{"compound": "W2VS6", "space_group": "Cm", "method": "PBEsol+DMFT", "largest lasting moment of a d shell in the paramagnet [μB]": 0.308, "largest instantaneous moment of a d shell [μB]": 1.798, "mass enhancement of the quasiparticles": 1.214}
{"compound": "vacancy-ordered double perovskite Cs2PtCl6", "space_group": "Fm-3m", "system": "-0.8% uniaxial strain along [110]", "method": "evGW0@r2SCAN", "calculated band gap [eV]": 5.01, "experimental value": "unstrained Cs2PtCl6 (Fm-3m): optical gap 2.16 eV (powder)"}
{"compound": "FeCaOTe", "space_group": "P2_1/m", "method": "TASK", "net moment [μB per atom]": 0.00}
{"compound": "LiO2Cl", "space_group": "P4_2/ncm", "method": "RS-DDH", "calculated band gap [eV]": 6.12}
{"compound": "Ag3CoC6N6", "space_group": "P-31m", "method": "DFT (r2SCAN)", "calculated smallest direct gap [eV]": 3.536}
{"compound": "ordered Mg0.125Hg0.875S0.5Se0.5", "space_group": "P3m1", "method": "hybrid DFT (HSE06)", "calculated band gap [eV]": 0.21}
{"compound": "NbHfAgC", "space_group": "P2/m", "method": "MACE-MPA-0 (machine-learned potential)", "lowest optical phonon at the zone centre (negative if imaginary) [cm⁻¹]": 47.27}
{"compound": "TiScNa2Se4", "space_group": "P2/m", "method": "optPBE-vdW", "remark": "doubtful", "density of states within about 0.2 eV of the Fermi level [states/eV per atom]": 0.472}
{"compound": "C6H5BrN2", "space_group": "P-1", "method": "HSE06+D3", "remark": "doubtful", "hole mass (harmonic mean over directions) [m_e]": 4.742}
{"compound": "NiCuZr4", "space_group": "I422", "method": "hybrid DFT (HSE06)", "calculated band gap [eV]": 0.00}
{"compound": "ordered SrRhGe0.5Si0.5", "space_group": "P4mm", "system": "ε_biax = -3% in the (001) plane", "method": "DFT (LDA)", "density of states within about 0.2 eV of the Fermi level [states/eV per atom]": 0.514}
{"compound": "GaZr6N", "space_group": "R-3", "system": "using the Ti6GaN cell parameters", "method": "DFT (LDA)", "density of states within about 0.2 eV of the Fermi level [states/eV per atom]": 0.776}
{"compound": "MnCu2SiSSe3", "space_group": "Cm", "method": "PET-OMat-S (machine-learned potential)", "remark": "without LO-TO splitting", "top optical phonon [cm⁻¹]": 434}
{"compound": "PbSrSSe", "space_group": "R3m", "method": "MACE-MPA-0 (machine-learned potential)", "energy of formation [eV per atom]": -1.32}
{"compound": "Mg2GeTe4", "space_group": "I-42m", "method": "SevenNet-l3i5+D3(BJ) (machine-learned potential)", "remark": "doubtful: it relaxed to a cell whose proportions differ from the given one's by over 8%", "volume [Å³ per atom]": 33.2}
{"compound": "AlMoV2", "space_group": "P4_2/mmc", "system": "-1.5% [110] uniaxial strain", "method": "DFT (r2SCAN)", "calculated band gap [eV]": 0.00}
{"compound": "K2NiF4-type VSr2O4", "method": "DFT (PBEsol)", "net moment [μB per atom]": 0.12}
{"compound": "Cd8RhU2", "space_group": "P4/mmm", "method": "DFT (PBEsol)", "density of states within about 0.4 eV of the Fermi level [states/eV per atom]": 1.116}
{"compound": "La3In4Ge2", "space_group": "C2/m", "method": "MACE-MPA-0 (machine-learned potential)", "volume [Å³ per atom]": 28.1}
{"compound": "Au5Fe3", "space_group": "P2/m", "method": "DFT (LDA)", "remark": "not the ground state", "density of states within about 0.4 eV of the Fermi level [states/eV per atom]": 1.273, "largest spin moment on one atom [μB]": 2.954}
{"compound": "Ir2AgCuAl2", "space_group": "P4mm", "system": "on the lattice of Ir2NiCuAl2", "method": "DFT (PBEsol)", "density of states within about 0.4 eV of the Fermi level [states/eV per atom]": 0.461}
{"compound": "C8H10N2O6", "space_group": "P1", "system": "at 1.5 GPa", "method": "r2SCAN+D3(BJ)", "calculated band gap [eV]": 3.02}
{"compound": "spinel ZnGa2O4", "space_group": "Fd-3m", "system": "+0.8% uniaxial strain along [001]", "method": "vdW-DF3-opt1", "volume [Å³ per atom]": 10.5}
{"compound": "FeTa4Hf", "space_group": "C2/m", "method": "DFT (PBEsol)", "remark": "without LO-TO splitting", "top optical phonon [cm⁻¹]": 207}
{"compound": "TiTa2SiC4", "space_group": "P3m1", "system": "ε_biax = +2% in the (10-10) plane", "method": "DFT (PBEsol)", "volume [Å³ per atom]": 12.9}
{"compound": "tin monoxide", "space_group": "Pmn2_1", "method": "r2SCAN+D3(BJ)", "volume [Å³ per atom]": 19.2, "experimental value": "SnO (P4/nmm): volume 17.46 Å³/atom (diffraction)"}
{"compound": "Rb2CuPo2", "space_group": "Ibam", "system": "+1.5% biaxial strain in the (001) plane", "method": "DFT (r2SCAN)", "lattice constant a [Å]": 7.731, "lattice constant b [Å]": 15.12, "lattice constant c [Å]": 7.057, "density [g/cm³]": 5.252, "mean distance to the nearest neighbour [Å]": 3.099, "shortest distance from Po to its first shell of neighbours [Å]": 2.716}
{"compound": "Cd5FeY", "space_group": "P4/mmm", "system": "ε_biax = +1.6% in the (110) plane", "method": "DFT (r2SCAN)", "remark": "not the ground state", "density of states within about 0.4 eV of the Fermi level [states/eV per atom]": 0.639, "largest spin moment on one atom [μB]": 2.873}
{"compound": "CoRuAl", "space_group": "P3m1", "method": "PBEsol+SOC", "density of states within about 0.2 eV of the Fermi level [states/eV per atom]": 0.994, "largest spin moment on one atom [μB]": 1.623, "largest orbital moment on one atom, in size [μB]": 0.100}
{"compound": "Ru2LaNaO6", "space_group": "P4/mmm", "method": "DFT (PBEsol)", "net moment [μB per atom]": 0.06}
{"compound": "InKI3", "space_group": "R-3", "method": "SevenNet-l3i5 (machine-learned potential)", "bulk modulus [GPa]": 8}
{"compound": "Hf2Mn6B", "space_group": "Fm-3m", "method": "PBEsol+DMFT", "largest lasting moment of a d shell in the paramagnet [μB]": 1.985, "largest instantaneous moment of a d shell [μB]": 2.698, "mass enhancement of the quasiparticles": 3.797}